Th2S3-type titanium sesquioxide
functional: r2SCAN+rVV10
K0: 265 GPa
experimental value: bulk modulus 296 GPa (powder, synchrotron X-ray diffraction in a diamond anvil cell)